Simulation summary

When Be2PO4F in No. 15 is calculated with HSE06, the theoretical band gap is 8.09 eV.
When CrBrCl in No. 31 is calculated with r2SCAN+rVV10, the theoretical band gap is 1.31 eV.
We ran r2SCAN on Hg2CuTm5 in No. 140 (remark: 4f levels left out) and found that its theoretical band gap is 0.00 eV.
We ran r2SCAN+U on cobalt pyroarsenate in No. 162 and found that its theoretical band gap is 2.43 eV.
We ran r2SCAN on HfSiS in No. 62 and found that its theoretical band gap is 0.00 eV. Experiment gives HfSiS (PbFCl-type tetragonal, P4/nmm) a band gap of 0 eV (metallic, no gap).
When AlRhY in No. 62 is calculated with r2SCAN, the theoretical band gap is 0.00 eV.
We ran PBE on SrPt2As2 in P4/nmm and found that its theoretical band gap is 0.00 eV. Measurements on SrPt2As2 (P4/nmm) find a band gap of 0 eV (CaBe2Ge2 type, a metal, no gap).
When tin selenide in No. 160 is calculated with HSE06, the theoretical band gap is 0.19 eV. In experiments on SnSe (Pnma), the band gap is 0.85 eV (300 K, infrared absorption edge).
When NaZnSO4F in No. 15 is calculated with HSE06, the theoretical band gap is 6.54 eV.
We ran HSE06 on ZrMg2I6 in No. 11 and found that its theoretical band gap is 0.67 eV.
We ran PBE on Cu2Pb2F15 in No. 2 and found that its theoretical band gap is 0.45 eV.
When Mg3Li2GeSi in No. 160 is calculated with HSE06, the theoretical band gap is 0.38 eV.
We ran r2SCAN on Mn3CrLi5As4 in No. 8 and found that its theoretical band gap is 0.76 eV.
When Hf2ZrO3 in P-62m (no spin) is calculated with r2SCAN, the theoretical band gap is 0.00 eV.
When PtYbF6 in No. 148 is calculated with HSE06, the theoretical band gap is 2.62 eV.
When sulvanite-type copper tantalum selenide is calculated with HSE06, the theoretical band gap is 2.53 eV. When it is measured, the band gap is 2.43 eV (powder, optical absorption).
We ran r2SCANh on Ti2Li3Na5S8 in No. 15 and found that its theoretical band gap is 3.31 eV.
When CoTl2F4 in No. 139 is calculated with HSE06, the theoretical band gap is 3.99 eV.
When Fe2K3S4 in No. 2 is calculated with r2SCAN, the theoretical band gap is 1.27 eV.
When Ni2Li9O4F5 in No. 71 is calculated with HSE06, the theoretical band gap is 4.03 eV.
We ran r2SCAN on MnLi3Sb2 in No. 122 and found that its theoretical band gap is 0.00 eV.
We ran r2SCAN on GaCu3 in No. 221 and found that its theoretical band gap is 0.00 eV.
We ran HSE06 on Sm2MnReO6 in P21/c (remark: 4f levels left out) and found that its theoretical band gap is 2.35 eV.
When Au3TlSe2 in No. 11 is calculated with HSE06, the theoretical band gap is 1.22 eV.